First-principles data

The (11-20) surface of Zn2STe (R3m) (6.1 Å film) was studied in PBE0@PBE, where its calculated smallest direct gap equals 3.490 eV.

A nanosheet of ordered Hf0.75Zr0.25S2 (P2/m, no. 10) (2 layers thick) was studied in DFT-LDA, where its calculated smallest direct gap equals 0.932 eV.

MgSn5O6 (Pm) was studied in HSE06@PBE, where its calculated smallest direct gap equals 2.491 eV.

A nanosheet of 3R-MoS2 (2 layers thick) was studied in PBE+D3(BJ), where its calculated smallest direct gap equals 1.684 eV.

rock-salt BaO (Fm-3m, no. 225) was studied in HSE06@PBE, where its calculated smallest direct gap equals 3.490 eV. When it is measured, the smallest direct gap is 3.98 eV (NaCl type, single crystal, 2 K, direct gap at X point).

O3I (P-1, no. 2) was studied in PBE0@PBE, where its calculated smallest direct gap equals 3.866 eV.

the ordered Ge0.5Si0.5C (110) surface (I-42d, no. 122) (slab thickness 7.9 Å, H-passivated) was studied in DFT (PBE), where its calculated smallest direct gap equals 2.329 eV.

Within HSE06@PBE, ordered GeSb2Se1.5Te2.5 (Cm, no. 8) is found to have a calculated smallest direct gap of 0.682 eV.

Within DFT-LDA, SnGeBi4Te8 (Cm) is found to have a calculated smallest direct gap of 0.234 eV.

Within DFT-LDA, a nanosheet of ordered HfSSe0.5Te0.5 (Pm, no. 6) (1L) (remark: doubtful: the gap is so narrow that the bands may be crossed or inverted) is found to have a calculated smallest direct gap of 0.132 eV.

the Pb2PF (11-20) surface (R-3m, no. 166) (t_film = 4.2 Å) was studied in DFT (PBE), where its calculated smallest direct gap equals 1.489 eV.

the alpha-PbO2-type SnO2 (100) surface (t_film = 9.6 Å) was studied in DFT (PBEsol), where its calculated smallest direct gap equals 0.950 eV. When SnO2 (Pbcn) is measured, the band gap is 3.79 eV (film, (100) face, optical transmittance).